DFT results

We ran r2SCAN+D3(BJ) on a nanosheet of RhGaSe3 and found that its electron affinity is 4.71 eV.
We ran DFT-PBEsol on In4Al3GaN2As6 (Cm, No. 8) and found that its density of states within about 0.4 eV of the Fermi level is 0.067 states/eV per atom and its energy of mixing from In2Al2NAs3 and In2Ga2NAs3 in the Pmm2 structure is 0.816 meV/atom.
We ran optPBE-vdW on the (010) face of Al2BAs3 (Imm2, No. 44) (thickness t = 5.7 Å) and found that its electron affinity is 4.62 eV.
We ran DFT-r2SCAN on a neutral Cd vacancy in MgCdZn2Te4 (I-4) (40-atom cell, from the pure elements) (remark: doubtful) and found that its formation energy is 3.01 eV.
When the (110) surface of Ti2TaNb8 (C2/m) (8.6 Å film) is calculated with DFT (LDA), the work function is 3.61 eV.
When the point defect Sc_Li (site 1 of 2) in hexagonal lithium peroxide (1 out of 16) is calculated with SCAN, the net spin moment of the cell is 2 μB and the largest spin moment on one atom is 0.600 μB.
We ran DFT (LDA) on Li2Y2IBr7 (Cm) (remark: doubtful: it includes the strain energy of another functional's geometry) and found that its formation energy is -2.09 eV/atom.
When the (010) face of SrAgBiSe3 (P2_1/m, No. 11) (thickness t = 8.4 Å) is calculated with HISS+SOC, the calculated band gap is 1.82 eV.
When the (11-20) face of Mg4Au3Cu (R-3m, No. 166) (thickness t = 11.4 Å) is calculated with DFT-PBEsol, the density of states within about 0.2 eV of the Fermi level is 0.343 states/eV per atom.
When Na2ZnTiSSe3 (Cm, No. 8) is calculated with DFT-PBEsol (remark: doubtful), the hole mass (harmonic mean over directions) is 0.954 m_e.
We ran PBEsol+DMFT on Fe11Si5 (Pm-3m, No. 221) and found that its largest lasting moment of a d shell in the paramagnet is 2.367 μB and its largest instantaneous moment of a d shell is 2.624 μB.
We ran HISS on the neutral point defect In_As (next to 3 Ga and 1 In) in InGa3N2As2 (Pm, No. 6) (simulation box of 32 atoms) and found that its density of states within about 0.4 eV of the Fermi level is 0.143 states/eV per atom.
We ran DFT (LDA) on the neutral point defect V_Ni (6-fold site) in ScNiAl (P31m, No. 157) (27-atom simulation cell, with respect to the elemental phases) (remark: doubtful: it includes the strain energy of another functional's geometry) and found that its formation energy is 1.42 eV.
When the (100) face of Pd3Au3Cu2 (Immm, No. 71) (thickness t = 5.9 Å) is calculated with r2SCAN+SOC, the work function is 5.01 eV.
We ran DFT-PBEsol on the (010) face of TiNbRu3Al (Amm2, No. 38) (thickness t = 6.4 Å) and found that its work function is 4.64 eV.
We ran DFT-PBEsol on the (100) face of Ag2CuSn (Pmmn, No. 59) (thickness t = 4.6 Å) (remark: doubtful) and found that its density of states within about 0.2 eV of the Fermi level is 0.496 states/eV per atom.
Experiment gives In0.75Ga0.25P (P63mc) a band gap of 1.6 eV (nanostructure, 10 K, photoluminescence assigned to band-to-band emission). When a neutral In vacancy (site 2 of 3) in In3GaP4 (I212121) (32-atom cell) is calculated with DFT-r2SCAN (remark: doubtful: the moment doesn't fit the electron count, so bands are partly filled on this k-mesh), the calculated widest gap near the Fermi level is 0.997 eV and the calculated gap between filled and empty levels is 0.000 eV.
When CaZn2Al2 (I4/mmm) is measured, a = 4.127, c = 11.671 Å. We ran DFT-r2SCAN on CaZn2Al2 (I4/mmm, No. 139) and found that its lattice constant a is 4.109 Å and its lattice constant c is 11.25 Å.
We ran PET-OMAD-S (machine-learned potential) on Mg15Rh3Cu2Hg (C2/m, No. 12) and found that its formation energy is -0.16 eV/atom.
We ran DFT-HSE06 on the neutral point defect Sn_Se (site 5 of 5) in Zr2Sn2S3Se5 (P3m1, No. 156) (36-atom simulation cell, with respect to the elemental phases) (remark: doubtful: it includes the strain energy of another functional's geometry) and found that its formation energy is 3.95 eV.
We ran r2SCAN+SOC on the (10-10) face of Y3PtPd2Sn3 (P-62m, No. 189) (thickness t = 12.9 Å) and found that its work function is 3.18 eV.
When the neutral point defect V_Se (site 7 of 7) in Ta2W2SSe7 (Pm, No. 6) (simulation box of 24 atoms) is calculated with r2SCAN+rVV10, the density of states within about 0.4 eV of the Fermi level is 0.431 states/eV per atom.
We ran DFT-r2SCAN on the (100) face of Cs2RbMnO4 (Imm2, No. 44) (thickness t = 15.7 Å) and found that its largest spin moment on one atom is 1.555 μB.
When the (100) face of Ir3Zn (Imm2, No. 44) (thickness t = 8.2 Å) is calculated with MGGAC, the density of states within about 0.2 eV of the Fermi level is 0.867 states/eV per atom.
When the point defect Br_Te in a sheet of TaWS3Te (1 out of 6) is calculated with mBEEF, the density of states within about 0.4 eV of the Fermi level is 0.411 states/eV per atom.
We ran DFT-r2SCAN on the (100) face of LaIrRhSnP (P4/nmm, No. 129) (thickness t = 8.2 Å) and found that its density of states within about 0.2 eV of the Fermi level is 0.606 states/eV per atom.
When the point defect N_O (site 1 of 8) in HfNb2TiO8 (Pm, No. 6) (1 out of 16) is calculated with DFT-HSE06 (remark: doubtful), the substitution energy is 1.89 eV.
We ran r2SCAN+rVV10 on the neutral point defect V_Al (2-fold site) in FeAl5 (I4/mcm, No. 140) (aluminum-rich, 24 atoms/cell) and found that its formation energy is 1.78 eV.
We ran HSE06+D3 on SbGaSe2Te (Pm, No. 6) and found that its lattice constant a is 7.057 Å, its lattice constant b is 3.924 Å, its lattice constant c is 10.59 Å, its density is 5.613 g/cm³, its mean distance to the nearest neighbour is 2.602 Å and its β of the conventional cell is 105.8 °.
When the point defect In_Ga in CsGaS3 (P2_1/c, No. 14) (1 out of 8) is calculated with DFT (LDA) (remark: doubtful: it includes the strain energy of another functional's geometry), the substitution energy is 0.66 eV.
We ran DFT (LDA) on the (100) surface of Hf2TaSi2 (P4/mbm) (16.9 Å film) and found that its density of states within about 0.2 eV of the Fermi level is 0.653 states/eV per atom.
We ran DFT-r2SCAN on the neutral point defect B_i in CaIn3 (P6_3/mmc, No. 194) (calcium-rich, 24 atoms/cell) and found that its formation energy is 1.93 eV.